Na2BaSi2O6 (P21): calculated and measured properties

Volume: calculated: r²SCAN 14.06 Å³/atom; r²SCAN+rVV10 13.81 Å³/atom | expt.: 14.02 Å³/atom (diffraction)